Calculated properties

[DFT-r2SCAN] GaAlN₂ [Pmn2₁]: calculated smallest valence-to-conduction band gap at the same k-point = 3.452 eV
[DFT-PBEsol] Ta₃SbO₁₀ [Pm]: distance from oxygen to the closest atom in its first coordination shell = 1.823 Å, largest O–ligand distance in the first coordination shell = 2.038 Å
[BLYP+SOC] PbSiCSn [P3m1]: mean density of states in a window of roughly ±0.4 eV centred on EF = 0.346 states/eV per atom
[DFT (LDA)] Zr4S5Se3, sheet: EA = 5.51 eV
[DFT-PBEsol] InGa₅N₄As₂ [Cm]: lattice constant a = 13.00 Å, unit cell dimension b = 3.497 Å, cell parameter along the c axis = 8.351 Å, theoretical density = 6.084 g/cm³, average nearest-neighbour interatomic distance = 2.054 Å, lattice angle β of the conventional cell = 105.8 deg
[DFT-PBE] KBiHf2O6 [Pmm2]: enthalpy of formation = -2.70 eV per atom
[MACE-MPA-0 (machine-learned potential)] Zn₂SeTe [P3m1], pressurized to 6 GPa: V/N = 24.2 Å³ per atom
[DFT-PBE] O3-NaScO₂, +1.5% biaxial strain parallel to (0001): V/N = 12.2 Å³ per atom [experiment: unstrained NaScO2 (R-3m): volume 11.77 Å³/atom (diffraction)]
[DFT-PBE] Si2GeSn [P3m1], at 4 GPa: (V − V0)/V0 = -5.551 %
[PBE+D3(BJ)] CaZrO₂I₂ [P4mm]: effective mass of electrons = 0.79 m_e
[DFT-r2SCAN] β′-CuZn: stiffness matrix element C44 = 96.34 GPa, ν (Hill average) = 0.366 [experiment: C44 82.4 GPa (experiment), Poisson's ratio 0.356 (298 K, adiabatic, Hill average of single-crystal elastic constants, ultrasonic)]
[DFT-r2SCAN] rorisite (CaFCl) [P4/nmm]: calculated band gap = 6.30 eV
[DFT-PBE] TiSiO4 [Cmmm], +2% uniaxial strain along [001]: energy relative to the unstrained structure = 4.686 meV per atom, axial stress under uniaxial loading (tensile positive) = 8.075 GPa
[DFT-r2SCAN] rock-salt RbI [Fm3̄m], pressurized to 1.5 GPa: calculated band gap = 4.69 eV [experiment: RbI (rocksalt, Fm-3m) at ambient pressure: band gap 6.1 eV]
[DFT-PBE] SrRuO₃ [Pnma], +2.4% biaxial strain parallel to (100): mean density of states in a window of roughly ±0.4 eV centred on EF = 0.851 states/eV per atom
[DFT-r2SCAN] Cs₃La₃Si₂I₄ [Cc]: calculated smallest valence-to-conduction band gap at the same k-point = 0.791 eV